LDA predicts that RbLiWO₄ (I4̄, #82) (-1.2% uniaxial strain along [001]) (remark: without LO-TO splitting) has a top zone-centre optical mode of 960 1/cm.

r²SCAN+D3(BJ) predicts that InHBr₂ (P6₃/mmc, #194) (remark: without LO-TO splitting) has a top zone-centre optical mode of 959 1/cm.

PET-OMat-S (machine-learned potential) gives V₅Cu (Cmmm, #65) (remark: without LO-TO splitting) a top zone-centre optical mode of 277 1/cm.

PET-MAD-S 1.6 (machine-learned potential) gives TlSe-type In₀.₅Ga₀.₅Te (-2% biaxial strain in the (110) plane) (remark: without LO-TO splitting) a top zone-centre optical mode of 233 1/cm.

HSE06+D3 gives SiBiSe₃ (P3̄1m, #162) (on the lattice of SiBiTe3) (remark: without LO-TO splitting) a top zone-centre optical mode of 560 1/cm.

LDA gives hexagonal diamond Si (P6₃/mmc, #194) (+1% biaxial strain in the (11-20) plane) (remark: without LO-TO splitting) a top zone-centre optical mode of 501 1/cm. When unstrained Si (4-layer polytype, P63/mmc) is measured, the highest zone-centre phonon is 516 cm⁻¹ (powder, Raman at room temperature).

r2SCAN predicts that ordered Cu₂Al₀.₅Ga₀.₅S₃ (Cm, #8) (remark: without LO-TO splitting) has a top zone-centre optical mode of 445 1/cm.

PBEsol predicts that HfIrCu (Cmcm) (-0.75% biaxial strain in the (010) plane) (remark: without LO-TO splitting) has a top zone-centre optical mode of 250 1/cm.

PBEsol predicts that LiNbPtZn (F-43m) (remark: without LO-TO splitting) has a top zone-centre optical mode of 417 1/cm.

PET-OMat-S+D3(BJ) (machine-learned potential) gives AlBP₂ (R3m, #160) (at 8 GPa) (remark: without LO-TO splitting) a top zone-centre optical mode of 757 1/cm.

r2SCAN gives CsBeAs (C2/m) (remark: without LO-TO splitting) a top zone-centre optical mode of 622 1/cm.

PET-OMat-S+D3(BJ) (machine-learned potential) predicts that rock-salt GaN (Fm-3m) (-3% biaxial strain in the (111) plane, other dimensions held) (remark: without LO-TO splitting) has a top zone-centre optical mode of 298 1/cm. Experiment gives unstrained GaN (F-43m) a highest zone-centre phonon of 552 cm⁻¹.